First-principles data

rev-vdW-DF2 run on 1T-platinum(IV) selenide (P-3m1), (0001) in-plane biaxial strain of +1.5% finished: volume = 20.7 Å³ per atom [experiment: unstrained PtSe2 (P-3m1): volume = 20.18 Å³/atom (diffraction)]
GGA-PBE run on Ta3Mn2B (P4132) finished: net moment = 0.00 μB per atom
LAK run on AlB3Sb4 (C2/m) finished: density of states within about 0.4 eV of the Fermi level = 0.201 states/eV per atom
DFT-LDA run on TiMoS2Se2 (P3m1), (0001) in-plane biaxial strain of +1.5% finished: computed band gap = 0.00 eV
DFT-LDA run on Ta3Co3GeSi2 (P-6) finished: density of states within about 0.2 eV of the Fermi level = 0.772 states/eV per atom
GGA-PBE run on InVCSn (P3m1) finished: volume = 20.0 Å³ per atom
GGA-PBEsol run on Bi4NO4Br (C2/m) finished: hole mass (harmonic mean over directions) = 0.980 m_e
GGA-PBE run on Na2PtO2 (Immm) finished: lattice constant a = 3.175 Å, lattice constant b = 4.642 Å, lattice constant c = 9.582 Å, density = 6.422 g/cm³, mean distance to the nearest neighbour = 2.180 Å, shortest distance from O to its first shell of neighbours = 2.069 Å [experiment: a = 3.119, b = 4.585, c = 9.588 Å (diffraction, on the paper's own axes)]
GGA-PBE run on orthorhombic tridymite (silicon(IV) oxide) (C2221) finished: lattice constant a = 5.028 Å, lattice constant b = 8.907 Å, lattice constant c = 8.402 Å, density = 2.121 g/cm³, mean distance to the nearest neighbour = 1.631 Å, shortest distance from Si to its first shell of neighbours = 1.625 Å [experiment: a = 5.034, b = 8.755, c = 8.212 Å (diffraction, on the paper's own axes), density = 2.26 g/cm³ (α-tridymite)]
GGA-PBE run on CoAl2 (P-3m1), ferromagnetic finished: density of states within about 0.4 eV of the Fermi level = 0.640 states/eV per atom, spin polarisation near the Fermi level = -16.98 %, largest spin moment on one atom = 0.602 μB
rev-vdW-DF2 run on magnesium dibromide (P-3m1) finished: computed band gap = 4.18 eV [experiment: band gap = 8.2 eV]
DFT-LDA run on HfTaN2 (P-6m2), under 2 GPa finished: density of states within about 0.2 eV of the Fermi level = 0.319 states/eV per atom, mean Fermi velocity = 4.976 10⁵ m/s
revPBE run on RuPtAg2Al8 (C2) finished: density of states within about 0.4 eV of the Fermi level = 0.428 states/eV per atom
GGA-PBE run on ordered W0.8Mo0.2 (Fmmm), (100) in-plane biaxial strain of -0.5% finished: density of states within about 0.2 eV of the Fermi level = 0.499 states/eV per atom, energy relative to the unstrained cell = 1.420 meV/atom, mean in-plane stress, positive in tension = -2.598 GPa
GGA-PBEsol run on BAlP2 (R3m) (remark: without LO-TO splitting) finished: top optical phonon = 706 cm⁻¹
SCAN run on WCo (P-6m2) finished: volume = 13.0 Å³ per atom
revPBE+D3(BJ) run on zinc silicon nitride (P3m1) finished: elastic constant C33 = 410.0 GPa, elastic constant C44 = 59.97 GPa, Poisson's ratio (Hill average) = 0.291, longitudinal speed of sound in a polycrystal = 7.784 km/s, transverse speed of sound in a polycrystal = 4.226 km/s, elastic Debye temperature = 643.5 K
GGA-PBEsol run on ferrous chromate, free-standing 2D crystal, uniaxial ΔL/L_0 = +1.5% along the in-plane direction orthogonal to a shortest lattice vector finished: net moment = 0.67 μB per atom
HSEsol run on iridium triphosphide (Im-3), cell parameters taken from IrAs3 finished: computed band gap = 0.81 eV
GGA-PBE run on LaLuO3 (C2/m), -1.5% uniaxial strain along [010] finished: energy relative to the unstrained cell = 0.998 meV/atom, uniaxial stress, positive in tension = -1.343 GPa
GGA-PBE run on WNBr (Cmmm) finished: density = 9.204 g/cm³, mean distance to the nearest neighbour = 2.211 Å, lattice constant a = 6.691 Å, lattice constant b = 9.681 Å, lattice constant c = 3.095 Å, mean distance from the W site to its first shell of neighbours = 2.034 Å
DFT-LDA run on TaNbC2 (C2/m) finished: volume = 10.9 Å³ per atom
DFT-LDA run on anatase-type ZrO2 (I41/amd), on the lattice of SnO2 finished: lowest optical phonon at the zone centre (negative if imaginary) = 103.4 cm⁻¹
GGA-PBEsol run on spinel cobalt(II) chromite (Fd-3m), (001) in-plane biaxial strain of -1.6% finished: net moment = 1.27 μB per atom [experiment: unstrained CoCr2O4 (spinel, Fd-3m): saturation moment per atom = 0.0257 μB]
HSE06@PBE run on Ba3ZnP2Se (P4/mmm) finished: computed smallest direct gap = 1.478 eV
DFT-LDA run on aurous bromide, free-standing 2D crystal, uniaxial ΔL/L_0 = +6% along the in-plane direction orthogonal to a shortest lattice vector finished: electron affinity = 3.43 eV
GGA-PBEsol run on NiAl7 (C2/m) finished: shortest distance from Ni to its first shell of neighbours = 2.583 Å, longest distance from Ni to its first shell of neighbours = 2.822 Å
AM05 run on NbCo2Al (P4/mmm) (remark: without LO-TO splitting) finished: top optical phonon = 355 cm⁻¹
GLLB-SC run on ordered SnSe0.5Te0.5, free-standing 2D crystal, strained +2% along both in-plane axes (remark: doubtful) finished: hole mass (harmonic mean over directions) = 0.114 m_e
GGA-PBE run on ZrTiInN (P-6m2) finished: lattice constant a = 3.193 Å, lattice constant c = 14.59 Å, density = 6.907 g/cm³, mean distance to the nearest neighbour = 2.396 Å, shortest distance from N to its first shell of neighbours = 2.117 Å, longest distance from N to its first shell of neighbours = 2.274 Å
GLLB-SC run on gamma-trisilicon tetranitride (Fd-3m) (remark: doubtful) finished: hole mass (harmonic mean over directions) = 0.903 m_e
GGA-PBE run on YFO (Pm-3m), cell parameters taken from YAlO3 finished: mean distance to the nearest neighbour = 2.013 Å, mean distance from the Fe site to its 6 nearest neighbours = 1.859 Å